crystal; space group; case; functional; remark; result; experiment
TaMo5Pt2; P-4m2, #115; -; optB88-vdW; -; density of states within about 0.2 eV of the Fermi level 1.074 states/eV per atom; -
ZnGa2STeSe2; P1; -; DFT-PBEsol; -; "longitudinal speed of sound in a polycrystal 3.822 km/s; transverse speed of sound in a polycrystal 2.214 km/s; elastic Debye temperature 252.5 K"; -
In5AlP6; P3m1, #156; -; DFT-HSE06; -; volume 25 Å³/atom; -
Heusler Co2MnGa; Fm-3m; +1.5% uniaxial strain along [111]; MS-PBEl; -; calculated band gap 0.0 eV; unstrained Co2MnGa (L2_1 full Heusler, Fm-3m): band gap = 0 eV (metallic, no gap)
α-AlF3; R-3c, #167; -; DD-RSH-CAM; -; calculated band gap 15.5 eV; band gap = 11.0 eV (approximate value)
InGaS3; Cmc21; -1.5% biaxial strain in the (010) plane; rVV10; -; calculated smallest direct gap 1.611 eV; unstrained InGaS3 (P61): band gap = 2.73 eV (imaging spectroscopic ellipsometry)
Sr2CdBiSb; Cmc2_1, #36; -; TASK; -; hole mass (harmonic mean over directions) 0.268 m_e; -
AlGa3S2Se4; Cm, #8; -; r2SCAN+D4; -; calculated band gap 2.4 eV; -
SnSiGe2; R3m, #160; (0001)-plane biaxial strain: -1.5%; AM05; -; "density of states within about 0.2 eV of the Fermi level 0.049 states/eV per atom; energy relative to the unstrained cell 5.148 meV/atom; mean in-plane stress, positive in tension -2.176 GPa"; -
K2CuF2Br2; C2/m, #12; -; HISS; doubtful; hole mass (harmonic mean over directions) 1.172 m_e; -
Ti2Sn3S7Se3; P3m1, #156; -; PET-OMAD-S+D3(BJ) (machine-learned potential); -; bulk modulus 47 GPa; -
BiSb3Se6; Pm; -; B1WC; -; calculated band gap 0.6 eV; -
WMoSi4; P4/mmm, #123; -; WC; -; calculated band gap 0.0 eV; -
Lu3GaAlN5; I4mm, #107; using the Sc3GaAlN5 cell parameters; DFT-r2SCAN; -; lowest optical phonon at the zone centre (negative if imaginary) -118.5 cm⁻¹; -
Ba3Mg5Ge4; P-43m, #215; -; DFT-PBEsol; -; highest zone-centre vibration of the computed cell 219.7 cm⁻¹; -
ScTaO4; I-4m2, #119; -2.25% axial strain along [001] at fixed cross-section; DFT-HSE06; -; calculated band gap 3.7 eV; -